The (010) surface of monoclinic InGaAl2Sb4 (Cm, #8) (8.8 Å thick layer) was studied in revPBE+D3, where its electron affinity equals 3.7 eV.

Within DFT (LDA), the (100) surface of monoclinic Ge6Si (C2/m, #12) (16.3 Å thick hydrogen-passivated film) is found to have an ionization energy of 4.2 eV.

Within PBE0@PBE, cubic ordered BeTe0.25Se0.75 (P-43m, #215) is found to have a calculated band gap of 3.4 eV.

Within DFT-PBEsol, face-centered cubic Pd (remark: doubtful) is found to have a density of states within about 0.4 eV of the Fermi level of 1.618 states/eV per atom.

A neutral W-site vacancy (VW) in monoclinic NbW2Mo (C2/m, #12) (32-atom cell, chemical potentials of the pure elements) was studied in rSCAN (remark: doubtful: it includes the strain energy of another functional's geometry), where its formation energy equals 4.3 eV.

Zr substituting for Hf in HfTiO4 (I-4m2) (1 in 5) was studied in DFT-PBEsol (remark: doubtful), where its substitution energy equals 0.4 eV.

Within DFT-PBE, tetragonal Ba3PbTi4O12 (I4mm, #107) (remark: doubtful) is found to have an electron effective mass of 0.81 electron masses.

The (110) surface of tetragonal RbKBrI (P4/mmm, #123) (7.1 Å thick layer) was studied in DFT-PBE, where its ionization energy equals 5.8 eV.

Within PET-OMat-S+D3(BJ) (machine-learned potential), hexagonal Gd2O3 (P-3m1) is found to have a volume of 14 Å³ per atom. Experimentally, Gd2O3 (Ia-3) has a volume of 15.80 Å³/atom (293 K, diffraction).

Within DFT-PBE, a neutral Be-site vacancy (VBe) (12-fold site) in monoclinic Be12Ti (C2/m, #12) (Be-rich limit, 26-atom supercell) is found to have a formation energy of 1.6 eV.

orthorhombic MgCdSn2O6 (Pmc21, #26) was studied in DFT-PBE, where its density equals 6.471 g/cm³, its mean distance to the nearest neighbour equals 2.099 Å, its lattice constant a equals 7.962 Å, its lattice constant b equals 5.453 Å, its lattice constant c equals 5.558 Å and its mean distance from Cd to its 4 nearest neighbours equals 2.265 Å.

Within DFT-PBE, the (11-20) surface of trigonal InGaAlN3 (P3m1, #156) (6.6 Å thick layer) is found to have a mean distance to the nearest neighbour of 1.909 Å, a distance between the film's outermost nuclei of 5.438 Å and a shortest distance between two atoms of 1.817 Å.

A neutral Ba-site vacancy (VBa) in cubic BaHg (Pm-3m, #221) (Ba-rich limit, 32-atom supercell) was studied in vdW-DF2 (remark: doubtful: it includes the strain energy of another functional's geometry), where its formation energy equals 1.6 eV.

HfNb3N4 (Pm-3m) was studied in RPBE (remark: doubtful: the cell and its end members may not have kept one structure), where its energy of mixing from HfN and NbN in the Fm-3m structure equals -6.239 meV/atom.

The (110) surface of tetragonal NbN (I41md, #109) (5.1 Å thick layer) was studied in BLYP, where its ionization energy equals 2.4 eV.

Within SevenNet-0 (machine-learned potential), tetragonal LuVSe4 (I41/amd, #141) is found to have a volume of 27 Å³ per atom.

orthorhombic TaPt3 (Pmmn, #59) was studied in DFT (r2SCAN), where its lattice constant a equals 4.590 Å, its lattice constant b equals 5.571 Å, its lattice constant c equals 4.894 Å, its density equals 20.33 g/cm³, its mean distance to the nearest neighbour equals 2.779 Å and its shortest distance between two atoms equals 2.774 Å. Experiment gives it a = 4.56, b = 5.538, c = 4.874 Å (diffraction, on the paper's own axes).

Within optB88-vdW, tetragonal CoNiSi4 (P4/mmm, #123) (biaxially strained by -1% in the (001) plane) is found to have a density of states within about 0.4 eV of the Fermi level of 0.183 states/eV per atom.

Within WC, B3 ZrC is found to have a calculated band gap of 0.4 eV.

Within DFT-PBEsol, the (001) surface of orthorhombic AuGa (Pnma, #62) (6.3 Å thick layer) is found to have a density of states within about 0.2 eV of the Fermi level of 0.332 states/eV per atom.

Within DFT (r2SCAN), the (001) surface of monoclinic FeMoSi2 (P21, #4) (14.0 Å thick layer) is found to have a magnetic moment of 0.5 μB per atom.

A (001) surface slab of CoFe (approx. thickness: 8 Å, orientation: {110} (parent cubic basis), substitution: Ru for outermost Fe) was studied in AM05, where its density of states within about 0.2 eV of the Fermi level equals 1.729 states/eV per atom, its spin polarisation near the Fermi level equals -33.60 % and its largest spin moment on one atom equals 1.645 μB.

Within SevenNet-0 (machine-learned potential), the (110) surface of rocksalt LaAs (Fm-3m, #225) (10.9 Å thick layer) is found to have a surface energy of 1.0 J/m².

Within DFT-PBEsol, the (11-20) surface of trigonal TiNbN2 (P3m1, #156) (4.8 Å thick layer) (remark: doubtful: it includes the strain energy of another functional's geometry) is found to have a surface energy of 1.6 J/m².

W3Ru3AlSi2 (P-62m) was studied in DFT-PBE, where its density equals 11.89 g/cm³, its mean distance to the nearest neighbour equals 2.466 Å, its lattice constant a equals 6.150 Å, its lattice constant c equals 3.999 Å, its mean distance from Si to its 3 nearest neighbours equals 2.315 Å and its mean distance from Al to its 3 nearest neighbours equals 2.554 Å.

Within DFT-PBEsol, Sr2HfZrO6 (P4/mbm) is found to have a mean electronic relative permittivity of 4.563.

A neutral S-site vacancy (VS) (site 3 of 6) in trigonal WMo3S6Se2 (P3m1, #156) (supercell size: 36 atoms) was studied in PBE+D3(BJ), where its mean outward shift of the defect site's first shell of neighbours equals -0.033 Å and its largest shift of a host atom equals 0.034 Å.

monoclinic Al5InPAs5 (Pm, #6) was studied in DFT-PBEsol, where its calculated band gap equals 1.1 eV.

The (11-20) surface of rhombohedral AgCrS2 (R3m, #160) (6.9 Å thick layer) was studied in DFT-PBE, where its ionization energy equals 4.8 eV.

The (110) surface of zincblende Sn0.5Ge0.5 (8.8 Å thick hydrogen-passivated film) was studied in r2SCAN+rVV10, where its ionization energy equals 4.7 eV.

A (100) surface slab of BaSi (t ≈ 7 Å, outermost Ba atoms replaced with Sr) was studied in DFT-PBEsol, where its density of states within about 0.2 eV of the Fermi level equals 0.748 states/eV per atom.

monoclinic TlInBi2F8 (Cm, #8) was studied in mBJ (remark: doubtful), where its electron effective mass equals 0.99 electron masses.